With OFR2, we obtain for ZrV₂C₂ in R3̄m, #166 a volume per atom of 11.7 Å^3/atom.
With PBEsol, we obtain for Al₃P₂As in Imm2, #44 (under 2 GPa pressure) a volume per atom of 20.8 Å^3/atom.
Calculations on InBiTe₂ in R3m, #160 with PET-OMAD-S (machine-learned potential) yield a volume per atom of 32.8 Å^3/atom.
With r2SCAN, we obtain for AlNb₅ in Cmmm, #65 (under 7.5 GPa pressure) a volume per atom of 16.9 Å^3/atom.
Calculations on Nb₃Co₂In₃ in P6̄2m, #189 with PBEsol yield a volume per atom of 16.8 Å^3/atom.
Calculations on CaCu5-type SrPt₅ with HSEsol yield a volume per atom of 18.1 Å^3/atom. When SrPt5 (P6/mmm) is measured, the volume is 18.35 Å³/atom (diffraction).
With PET-MAD-S 1.6 (machine-learned potential), we obtain for Ge2Si in P-3m1 (+1.5% biaxial strain in the (0001) plane) a volume per atom of 22.4 Å^3/atom.
Calculations on Na2SnZrSe2S2 in P2/m with PBEsol yield a volume per atom of 22.9 Å^3/atom.